Crystal; Space group; Case; Method; Remark; Result; experiment
Rb2TaCl6 (rubidium tantalum chloride); Fm-3m; -; PBEsol; -; "total DOS at the Fermi energy 1.318 states/eV per atom; arithmetic mean of the Voigt and Reuss shear moduli 8.21 GPa; aggregate Young's modulus Y (VRH) 20.68 GPa; C11 21.99 GPa; C12 10.53 GPa; C44 10.44 GPa"; -
WMo3S7Se; P3m1; -; GFN1-xTB (tight binding); doubtful: it relaxed to a cell whose proportions differ from the given one's by over 8%; atomic volume 17.8 A^3/atom; -
MoSeS; P-3m1; +1.6% equibiaxial strain in (0001), other strain components zero; rev-vdW-DF2; -; "hole eff. mass (directional harmonic avg.) 0.819 m0; E(ε) − E(0) 6.883 meV atom⁻¹; average in-plane normal stress (+ tensile, − compressive) 3.711 GPa"; -
NbSn3Se8; P-6m2; +1.2% uniaxial strain along [11-20]; rev-vdW-DF2; -; average DOS within approximately ±0.4 eV of the Fermi level 0.501 states/eV per atom; -
MgZn2O3; C222; -; RPBE; -; theoretical band gap 1.56 eV; MgZn2O3 (alloy, P63mc): band gap 3.99 eV (film, optical transmission)
α-BeCl2; -; -; PBE+D3(BJ); without LO-TO splitting; highest optical phonon frequency at Γ 689 cm-1; -
intermetallic Sc2Co3Ga9; Cmcm; -; PBE; -; maximum local spin moment 0.000 μB; -
Pb2SnTiO6 (lead tin titanium oxide); Amm2; -; PBEsol; doubtful; hole eff. mass (directional harmonic avg.) 0.658 m0; -
alpha-TiNBr; Pmmn; -0.75% biaxial strain in the (001) plane; PBE+D3(BJ); doubtful; electron effective mass m* 0.31 m0; -
Sc2In3GaN6 (scandium indium gallium nitride); Cm; (001) in-plane biaxial strain of -2.4%; PBEsol; -; "longest N bond length in the first coordination shell 2.380 angstrom; lattice strain Δd/d0 of the (001) planes 2.048 %"; -
intermetallic AgCu2Sn; R-3m; -; PET-MAD-S 1.6 (machine-learned potential); without LO-TO splitting; highest optical phonon frequency at Γ 170 cm-1; -
Ge3Si3N8; P-6; (0001) in-plane biaxial strain of -2%; PBE; -; atomic volume 11.3 A^3/atom; -
rock salt SnTe; Fm-3m; +2.4% [110] uniaxial strain, lateral dimensions fixed; PBEsol; -; theoretical band gap 0.00 eV; unstrained SnTe (rock salt, Fm-3m): band gap 0.18 eV
CdCl2; -; sheet, +3% uniaxial strain in its plane, at right angles to a shortest lattice vector, other dimensions held; SevenNet-0+D3(BJ) (machine-learned potential); without LO-TO splitting; highest optical phonon frequency at Γ 198 cm-1; -
SrTiO3; Amm2; -; PBE+rVV10L; -; structural energy difference relative to the P4mm form -0.17 meV atom⁻¹; -
WVSe4 (tungsten vanadium selenide); P-6m2; in the unit cell of WMoSe4; LDA; -; magnetic moment per atom 0.12 Bohr magnetons per atom; -
HfZr2TiO8 (hafnium zirconium titanium oxide); I-4; -; SCAN; -; theoretical band gap 3.83 eV; -
SrCaRu2O6 (strontium calcium ruthenium oxide); P4/mmm; -; PBEsol; -; atomic volume 11.8 A^3/atom; -
Bi4Se3Te3; P2/m; -; LDA; doubtful: the gap is so narrow that the bands may be crossed or inverted; theoretical lowest direct band-gap energy E_dir 0.079 eV; -
ScInN2 (scandium indium nitride); P4/mmm; +3% [001] uniaxial strain, lateral dimensions fixed; PBE+D3(BJ)-ATM; without LO-TO splitting; highest optical phonon frequency at Γ 458 cm-1; -
MgCo2O4 (magnesium cobalt oxide); Pmmn; -; r²SCAN+rVV10; -; theoretical lowest direct band-gap energy E_dir 1.468 eV; -
Cd2GaNbO6 (cadmium gallium niobium oxide); P4/mmm; in the unit cell of Pb2GaNbO6; PBE; doubtful; average DOS within approximately ±0.2 eV of the Fermi level 0.033 states/eV per atom; -
TiC2O6; C222; -; SevenNet-l3i5 (machine-learned potential); -; formation energy -1.52 eV atom⁻¹; -
HfZrGe2O8; I-4m2; -; HSE06@PBE; -; theoretical lowest direct band-gap energy E_dir 6.209 eV; -
ZnSnN2; R3m; at 6 GPa; PBEsol; -; dilatation ΔV/V -3.814 %; -
CeOS; -; sheet; r2SCAN; doubtful: the smearing may have much effect on the result; ionisation energy 6.35 eV; -
Sc3CoB2C2; Imm2; -; PET-OMat-S (machine-learned potential); -; atomic volume 12.0 A^3/atom; -
Fe2SeTe; C222; -; r2SCAN; -; "average DOS within approximately ±0.4 eV of the Fermi level 0.669 states/eV per atom; maximum local spin moment 2.952 μB"; -
intermetallic Ni2CuSn; F-43m; -; SCAN; -; theoretical band gap 0.00 eV; -
Ba2LaAsO6; C2/m; in the unit cell of Ba2LaSbO6; HSE06; -; theoretical lowest direct band-gap energy E_dir 4.804 eV; -
beta-GaS; P6_3/mmc; (0001) in-plane biaxial strain of +1%; PBE+D3(BJ); -; "lattice parameter a 3.642 angstrom; lattice parameter c 15.37 angstrom; calculated density 3.829 g cm⁻³; ⟨dNN⟩ 2.365 angstrom; minimum first-shell distance around Ga 2.365 angstrom; longest Ga bond length in the first coordination shell 2.457 angstrom"; "unstrained GaS (2H hexagonal (beta), P63/mmc): a = 3.587, c = 15.504 Å (X-ray diffraction); unstrained GaS (hexagonal (lamellar), P63/mmc): density 3.86 g/cm³"
2H-ZnS; -; -; PBEsol; -; incompressibility 79 GPa; bulk modulus 76 GPa (single crystal)